orthorhombic lanthanum titanium trioxide in Pnma by r2SCAN+U -> site magnetic moment (max.) 0.65 Bohr magnetons, saturation magnetic polarisation Js 0.00 T, energy change from FM to the most stable non-FM ordering -7 meV per magnetic atom; vs experiment: ordered moment = 0.46 μB (orthorhombically distorted perovskite, for Ti, neutron scattering); LaTiO3 (phase not stated): saturation moment per atom = 0.0014 μB (4.2 K, weak ferromagnet)
Ca16Cr15WO48 in P-1 by r2SCAN+U -> enthalpy of formation -2.7 eV atom⁻¹
PtZrSi in Pnma by DFT-r2SCAN -> degree of elongation of the equilibrium particle shape 1.03, particle flatness (Wulff model) 1.04, percentage of total facet area from the dominant form in the equilibrium morphology 30 %, ⟨γ⟩_Wulff 2.031 J m⁻², 5 nm particle formation energy -0.972 eV atom⁻¹, Wadell sphericity of the Wulff polyhedron 0.94
AgSbSO2F6 in P2_1/c by DFT-r2SCAN -> volume 15 Å3/atom